## L10 NiZn (space group P4/mmm), -2.4% biaxial strain in the (001) plane
PET-OMAD-S (machine-learned potential) results
volume: 11.3 Å³/atom
experiment: unstrained NiZn (P4/mmm): volume 12.19 Å³/atom (diffraction)

## palladium silicide (space group No. 189), P = 5 GPa
PET-OMat-S (machine-learned potential) results
volume: 14.0 Å³/atom
experiment: Pd2Si (P-62m) at ambient pressure: volume 13.94 Å³/atom (diffraction)

## ordered Sc0.75In0.25N (space group No. 12), +0.75% uniaxial strain parallel to [001]
PBE results
volume: 11.9 Å³/atom

## Cd3PSb (space group No. 67)
PET-OMAD-S (machine-learned potential) results
volume: 25.7 Å³/atom

## rock-salt TiC (space group Fm-3m), at 10 GPa
GFN1-xTB (tight binding) results
volume: 9.5 Å³/atom
experiment: TiC (Fm-3m) at ambient pressure: volume 10.13 Å³/atom (diffraction)

## ordered MoS0.5Se1.5 (space group No. 44), biaxially strained by +2% in the (010) plane
LDA results
volume: 19.6 Å³/atom

## Mg5HgSe5Te (space group No. 156)
PET-OMat-S (machine-learned potential) results
volume: 28.8 Å³/atom

## Te3O4 (space group No. 47), P = 8 GPa
PBE+D3(BJ) results
volume: 18.9 Å³/atom

## AgNi2Al (space group No. 216), P = 3 GPa
optB88-vdW results
volume: 12.9 Å³/atom

## NiSi2 (space group Fm-3m), at 3 GPa
PBE results
volume: 13.2 Å³/atom
experiment: NiSi2 (Fm-3m) at ambient pressure: volume 13.17 Å³/atom (diffraction)

## Bi2Te3 (space group R-3m), +1% biaxial strain in the (0001) plane
PBE+D3(BJ) results
volume: 33.7 Å³/atom
experiment: unstrained Bi2Te3 (R-3m): volume 33.95 Å³/atom (diffraction)

## 2H-SnS2 (space group P-3m1)
r2SCAN+rVV10 results
volume: 23.0 Å³/atom

## ordered W0.25Mo0.75S2 (space group No. 187)
PBE+D3(BJ) results
volume: 17.3 Å³/atom

## TiTaW2Mo4 (space group No. 166), biaxially strained by +1% in the (0001) plane
PBEsol results
volume: 15.8 Å³/atom

## aurivilliusite (Hg2OI), +1.6% uniaxial strain parallel to [100]
PBE+D3(BJ) results
volume: 25.7 Å³/atom
experiment: unstrained Hg2OI (C2/c): volume 25.21 Å³/atom (diffraction)

## Cu2PbNP (space group No. 123), P = 6 GPa
PET-OMat-S (machine-learned potential) results
volume: 15.3 Å³/atom

## Cr2MoO9 (space group Cmmm)
PBE results
volume: 13.7 Å³/atom

## WMoS2Se2 (space group No. 6)
MACE-MPA-0+D3(BJ) (machine-learned potential) results
volume: 19.2 Å³/atom

## Tl2Ga2SSe3 (space group P3m1)
r2SCAN+D3(BJ)-ATM results
volume: 27.0 Å³/atom

## CrBr2 (space group C2/m), at 6 GPa
rVV10 results
remark: not the ground state
volume: 22.7 Å³/atom

## AlN (space group P-6m2)
RPBE results
volume: 9.2 Å³/atom
experiment: AlN (P63mc): volume 10.43 Å³/atom (diffraction)

## CsVI3 (space group P63/mmc), spins alternating (0001) planes
PBEsol results
volume: 36.6 Å³/atom
experiment: CsVI3 (P63/mmc): volume 38.72 Å³/atom (diffraction)

## Pd2Pt3 (space group R-3m)
EAM (force field) results
volume: 14.8 Å³/atom

## SrTi2SnS6 (space group No. 123), P = 6 GPa
vdW-DF results
volume: 21.0 Å³/atom